NaCl-type potassium iodide (3 GPa) was studied in RPBE, where its cell volume per atom equals 41.0 Å³ per atom. When KI (Fm-3m) at ambient pressure is measured, the volume is 44.09 Å³/atom (diffraction).